DFT results

Calculations on RuCuNiAl<sub>3</sub> (P3m1) with PET-OMat-S (machine-learned potential) yield a single-crystal elastic constant C44 of 25.08 GPa, a Poisson's ratio (Voigt–Reuss–Hill average) of 0.405, a polycrystalline P-wave velocity of 5.505 km s⁻¹, a v<sub>t</sub> (polycrystal) of 2.200 km s⁻¹ and a Debye temperature derived from elastic moduli of 315.9 K.

With PET-OMAD-S (machine-learned potential), we obtain for chalcopyrite CuInSe2 (I-42d) a single-crystal elastic constant C44 of 29.99 GPa, a Poisson's ratio (Voigt–Reuss–Hill average) of 0.350, a polycrystalline P-wave velocity of 3.871 km s⁻¹, a v<sub>t</sub> (polycrystal) of 1.859 km s⁻¹ and a Debye temperature derived from elastic moduli of 215.5 K. In experiments on it, the Poisson's ratio is 0.35 (polycrystal, 295 K, from pulse-echo speeds of sound), the longitudinal speed of sound is 3.77 km/s (diamond-like, literature experiment), the transverse speed of sound is 1.982 km/s (polycrystal, 295 K, ultrasonic pulse-echo) and the Debye temperature is 221.9 K (chalcopyrite).

Calculations on CaCuB (P-6m2) with PET-OMat-S (machine-learned potential) yield a single-crystal elastic constant C44 of 37.40 GPa, a Poisson's ratio (Voigt–Reuss–Hill average) of 0.337, a polycrystalline P-wave velocity of 5.382 km s⁻¹, a v<sub>t</sub> (polycrystal) of 2.667 km s⁻¹ and a Debye temperature derived from elastic moduli of 353.1 K.

Calculations on Mg<sub>3</sub>Y<sub>2</sub>La (P4/mmm) with MACE-MPA-0 (machine-learned potential) yield a single-crystal elastic constant C44 of 37.67 GPa and a Poisson's ratio (Voigt–Reuss–Hill average) of 0.245.

Calculations on BaSr<sub>2</sub>ZrSn<sub>2</sub>O<sub>9</sub> (P3m1) with rigid-ion Morse (force field) yield a single-crystal elastic constant C44 of 99.37 GPa, a Poisson's ratio (Voigt–Reuss–Hill average) of 0.258, a polycrystalline P-wave velocity of 6.778 km s⁻¹, a v<sub>t</sub> (polycrystal) of 3.873 km s⁻¹ and a Debye temperature derived from elastic moduli of 532.4 K.

With PET-OMAD-S (machine-learned potential), we obtain for AgSc<sub>2</sub>AsSe<sub>2</sub> (I-4m2) a single-crystal elastic constant C44 of 8.15 GPa, a Poisson's ratio (Voigt–Reuss–Hill average) of 0.442, a polycrystalline P-wave velocity of 3.862 km s⁻¹, a v<sub>t</sub> (polycrystal) of 1.248 km s⁻¹ and a Debye temperature derived from elastic moduli of 141.3 K.

Calculations on BaPdAlIn (R3m) with PET-MAD-S 1.6 (machine-learned potential) yield a single-crystal elastic constant C44 of 20.14 GPa, a Poisson's ratio (Voigt–Reuss–Hill average) of 0.316, a polycrystalline P-wave velocity of 3.693 km s⁻¹, a v<sub>t</sub> (polycrystal) of 1.917 km s⁻¹ and a Debye temperature derived from elastic moduli of 212.8 K.

Calculations on Pb<sub>5</sub>SSe<sub>2</sub>Te<sub>2</sub> (R3m) with MACE-MPA-0 (machine-learned potential) yield a single-crystal elastic constant C44 of 31.23 GPa, a Poisson's ratio (Voigt–Reuss–Hill average) of 0.282, a polycrystalline P-wave velocity of 3.014 km s⁻¹, a v<sub>t</sub> (polycrystal) of 1.661 km s⁻¹ and a Debye temperature derived from elastic moduli of 174.2 K.

Calculations on MgY<sub>2</sub>SiO<sub>6</sub> (R-3) with SevenNet-l3i5+D3(BJ) (machine-learned potential) yield a single-crystal elastic constant C44 of 36.62 GPa, a Poisson's ratio (Voigt–Reuss–Hill average) of 0.359, a polycrystalline P-wave velocity of 6.809 km s⁻¹, a v<sub>t</sub> (polycrystal) of 3.196 km s⁻¹ and a Debye temperature derived from elastic moduli of 490.4 K.

With PET-MAD-S 1.6 (machine-learned potential), we obtain for CsInS<sub>2</sub> (R-3m) a single-crystal elastic constant C44 of 21.78 GPa, a Poisson's ratio (Voigt–Reuss–Hill average) of 0.308, a polycrystalline P-wave velocity of 3.944 km s⁻¹, a v<sub>t</sub> (polycrystal) of 2.077 km s⁻¹ and a Debye temperature derived from elastic moduli of 230.6 K.

With PET-OMAD-S (machine-learned potential), we obtain for TaMoSi<sub>2</sub>P<sub>2</sub> (P4mm) a single-crystal elastic constant C44 of 95.99 GPa, a Poisson's ratio (Voigt–Reuss–Hill average) of 0.263, a polycrystalline P-wave velocity of 6.526 km s⁻¹, a v<sub>t</sub> (polycrystal) of 3.702 km s⁻¹ and a Debye temperature derived from elastic moduli of 504.4 K.

With SevenNet-l3i5+D3(BJ) (machine-learned potential), we obtain for MgCdZnTe<sub>3</sub> (R3m) a single-crystal elastic constant C44 of 10.98 GPa, a Poisson's ratio (Voigt–Reuss–Hill average) of 0.361, a polycrystalline P-wave velocity of 3.421 km s⁻¹, a v<sub>t</sub> (polycrystal) of 1.595 km s⁻¹ and a Debye temperature derived from elastic moduli of 168.4 K.

With SG4, we obtain for MgZrIrGa (F-43m) a single-crystal elastic constant C44 of 102.4 GPa and a Poisson's ratio (Voigt–Reuss–Hill average) of 0.339.

Calculations on Al4P2AsSb (R3m) with DFT (PBEsol) yield a single-crystal elastic constant C44 of 32.88 GPa, a Poisson's ratio (Voigt–Reuss–Hill average) of 0.274, an estimated Vickers hardness (empirical correlation) of 5.793 GPa, a polycrystalline P-wave velocity of 6.116 km s⁻¹, a v<sub>t</sub> (polycrystal) of 3.413 km s⁻¹ and a Debye temperature derived from elastic moduli of 397.2 K.

With PET-MAD-S 1.6 (machine-learned potential), we obtain for AgScS<sub>2</sub> (I-42d) a single-crystal elastic constant C44 of 9.80 GPa, a frequency of the highest optical mode at Γ in the computed cell of 344.1 cm-1, a Poisson's ratio (Voigt–Reuss–Hill average) of 0.437, a polycrystalline P-wave velocity of 4.208 km s⁻¹, a v<sub>t</sub> (polycrystal) of 1.409 km s⁻¹ and a Debye temperature derived from elastic moduli of 165.0 K.

Calculations on In<sub>3</sub>GaAlP<sub>5</sub> (R3m) with PET-OMAD-S (machine-learned potential) yield a single-crystal elastic constant C44 of 29.82 GPa, a Poisson's ratio (Voigt–Reuss–Hill average) of 0.292, an estimated Vickers hardness (empirical correlation) of 5.128 GPa, a polycrystalline P-wave velocity of 5.217 km s⁻¹, a v<sub>t</sub> (polycrystal) of 2.829 km s⁻¹ and a Debye temperature derived from elastic moduli of 328.9 K.

With PET-OMat-S (machine-learned potential), we obtain for BaSrSb (P4/nmm) a single-crystal elastic constant C44 of 10.87 GPa, a Poisson's ratio (Voigt–Reuss–Hill average) of 0.270, a polycrystalline P-wave velocity of 3.079 km s⁻¹, a v<sub>t</sub> (polycrystal) of 1.729 km s⁻¹ and a Debye temperature derived from elastic moduli of 165.5 K.

With MACE-MPA-0 (machine-learned potential), we obtain for CuTaO<sub>3</sub> (R-3) (remark: doubtful: the cell is unstable against strain in DFT) a single-crystal elastic constant C44 of 2.11 GPa and a Poisson's ratio (Voigt–Reuss–Hill average) of 0.420.

Calculations on K<sub>2</sub>AlGaTe<sub>4</sub> (I-42m) with SevenNet-0 (machine-learned potential) yield a single-crystal elastic constant C44 of 5.86 GPa, a Poisson's ratio (Voigt–Reuss–Hill average) of 0.299, a polycrystalline P-wave velocity of 2.523 km s⁻¹, a v<sub>t</sub> (polycrystal) of 1.352 km s⁻¹ and a Debye temperature derived from elastic moduli of 139.1 K.

Calculations on MgSm₃Y₂ (P4/mmm) with SevenNet-l3i5 (machine-learned potential) yield a single-crystal elastic constant C44 of 20.10 GPa, a Poisson's ratio (Voigt–Reuss–Hill average) of 0.351, a polycrystalline P-wave velocity of 3.195 km s⁻¹, a v<sub>t</sub> (polycrystal) of 1.530 km s⁻¹ and a Debye temperature derived from elastic moduli of 162.2 K.

With DFT (PBEsol), we obtain for KCaI<sub>3</sub> (potassium calcium iodide) (R-3) a single-crystal elastic constant C44 of 4.94 GPa, a frequency of the highest optical mode at Γ in the computed cell of 193.8 cm-1, a Poisson's ratio (Voigt–Reuss–Hill average) of 0.357, a polycrystalline P-wave velocity of 2.310 km s⁻¹, a v<sub>t</sub> (polycrystal) of 1.089 km s⁻¹ and a Debye temperature derived from elastic moduli of 103.7 K.

Calculations on SrMgCu<sub>2</sub>As<sub>2</sub> (P-3m1) with PET-OMat-S (machine-learned potential) yield a single-crystal elastic constant C44 of 14.24 GPa, a Poisson's ratio (Voigt–Reuss–Hill average) of 0.342, a polycrystalline P-wave velocity of 4.160 km s⁻¹, a v<sub>t</sub> (polycrystal) of 2.037 km s⁻¹ and a Debye temperature derived from elastic moduli of 253.1 K.

With PET-OMAD-S (machine-learned potential), we obtain for MgCd<sub>4</sub>Se<sub>5</sub> (I-4m2) a single-crystal elastic constant C44 of 20.66 GPa, a Poisson's ratio (Voigt–Reuss–Hill average) of 0.371, a polycrystalline P-wave velocity of 3.627 km s⁻¹, a v<sub>t</sub> (polycrystal) of 1.641 km s⁻¹ and a Debye temperature derived from elastic moduli of 182.0 K.

Calculations on NaAlTe<sub>2</sub> (R-3m) with MACE-MPA-0 (machine-learned potential) yield a single-crystal elastic constant C44 of 15.94 GPa, a Poisson's ratio (Voigt–Reuss–Hill average) of 0.235, a polycrystalline P-wave velocity of 3.454 km s⁻¹, a v<sub>t</sub> (polycrystal) of 2.033 km s⁻¹ and a Debye temperature derived from elastic moduli of 223.2 K.

With PET-OMat-S (machine-learned potential), we obtain for Pd<sub>4</sub>AgAl<sub>5</sub> (P4/mmm) a single-crystal elastic constant C44 of 67.42 GPa, a Poisson's ratio (Voigt–Reuss–Hill average) of 0.357, a polycrystalline P-wave velocity of 5.029 km s⁻¹, a v<sub>t</sub> (polycrystal) of 2.369 km s⁻¹ and a Debye temperature derived from elastic moduli of 322.2 K.

Calculations on Al<sub>2</sub>CO (aluminum monoxycarbide) (I-42d) with PET-OMAD-S (machine-learned potential) yield a single-crystal elastic constant C44 of 111.0 GPa and a Poisson's ratio (Voigt–Reuss–Hill average) of 0.297.

With MACE-MPA-0 (machine-learned potential), we obtain for Al2CTe (P-4m2) (remark: doubtful: it relaxed to a cell whose proportions differ from the given one's by over 8%) a single-crystal elastic constant C44 of 26.55 GPa, a Poisson's ratio (Voigt–Reuss–Hill average) of 0.383, a polycrystalline P-wave velocity of 5.191 km s⁻¹, a v<sub>t</sub> (polycrystal) of 2.258 km s⁻¹ and a Debye temperature derived from elastic moduli of 285.8 K.

With PET-OMat-S (machine-learned potential), we obtain for CaLa<sub>2</sub>Te<sub>3</sub> (P-3m1) a single-crystal elastic constant C44 of 37.62 GPa, a Poisson's ratio (Voigt–Reuss–Hill average) of 0.300, a polycrystalline P-wave velocity of 3.587 km s⁻¹, a v<sub>t</sub> (polycrystal) of 1.917 km s⁻¹ and a Debye temperature derived from elastic moduli of 197.4 K.

With MACE-MPA-0 (machine-learned potential), we obtain for MgRh<sub>2</sub>O<sub>6</sub> (P-31m) a single-crystal elastic constant C44 of 52.92 GPa, a Poisson's ratio (Voigt–Reuss–Hill average) of 0.282, a polycrystalline P-wave velocity of 5.981 km s⁻¹, a v<sub>t</sub> (polycrystal) of 3.297 km s⁻¹ and a Debye temperature derived from elastic moduli of 487.6 K.

Calculations on HfRuN (P4/nmm) with PET-MAD-S 1.6 (machine-learned potential) yield a single-crystal elastic constant C44 of 143.4 GPa, a Poisson's ratio (Voigt–Reuss–Hill average) of 0.236, a polycrystalline P-wave velocity of 6.152 km s⁻¹, a v<sub>t</sub> (polycrystal) of 3.615 km s⁻¹ and a Debye temperature derived from elastic moduli of 514.3 K.

With PET-OMat-S (machine-learned potential), we obtain for ScRuGa<sub>5</sub> (P4/mmm) a single-crystal elastic constant C44 of 55.41 GPa, a Poisson's ratio (Voigt–Reuss–Hill average) of 0.299, a polycrystalline P-wave velocity of 4.667 km s⁻¹, a v<sub>t</sub> (polycrystal) of 2.499 km s⁻¹ and a Debye temperature derived from elastic moduli of 320.5 K.

Calculations on In4BNP4 (R3m) with PET-OMAD-S (machine-learned potential) yield a single-crystal elastic constant C44 of 31.18 GPa, a Poisson's ratio (Voigt–Reuss–Hill average) of 0.317, an estimated Vickers hardness (empirical correlation) of 5.022 GPa, a polycrystalline P-wave velocity of 5.010 km s⁻¹, a v<sub>t</sub> (polycrystal) of 2.594 km s⁻¹ and a Debye temperature derived from elastic moduli of 316.3 K.